Computed values

tetragonal ordered Hf0.2Zr0.8C (No. 139) was studied in PBEsol+SOC, where its phonon-limited resistivity at 300 K equals 18.0 μΩ cm.
Within PBEsol+SOC, orthorhombic HfGe2 (No. 63) is found to have a phonon-limited resistivity at 300 K of 31.0 μΩ cm. Experiment gives HfGe2 (Cmcm) a resistivity of 170 μΩ cm (polycrystal, 293 K, four-probe).
tetragonal Mg4IrCu (No. 97) was studied in r²SCAN, where its phonon-limited resistivity at 300 K equals 19.0 μΩ cm.
Within r²SCAN, hexagonal HoCuGe (No. 186) is found to have a phonon-limited resistivity at 300 K of 35.0 μΩ cm.
Within r²SCAN, hexagonal Zr5Sn3N (No. 193) is found to have a phonon-limited resistivity at 300 K of 80.0 μΩ cm.
fluorite-type AuGa2 was studied in r²SCAN, where its phonon-limited resistivity at 300 K equals 10.0 μΩ cm. When it is measured, the resistivity is 13 μΩ cm (295 K, quoted from Jan et al.).
Within r²SCAN, tetragonal SrIr2Ge2 (No. 139) is found to have a phonon-limited resistivity at 300 K of 18.0 μΩ cm.
Within r²SCAN, cubic TaW7 (No. 229) is found to have a phonon-limited resistivity at 300 K of 4.4 μΩ cm.
Heusler NdAg2In was studied in r²SCAN, where its phonon-limited resistivity at 300 K equals 28.0 μΩ cm.
tetragonal HfH2 was studied in r²SCAN, where its phonon-limited resistivity at 300 K equals 14.0 μΩ cm.
Within r²SCAN, trigonal IrTe2 is found to have a phonon-limited resistivity at 300 K of 45.0 μΩ cm. As measured, IrTe2 (C2/m) has a resistivity of 120 μΩ cm (polycrystal, 300 K, PPMS resistivity).
Within r²SCAN, cubic Zr6Pd7Al16 (No. 225) is found to have a phonon-limited resistivity at 300 K of 49.0 μΩ cm.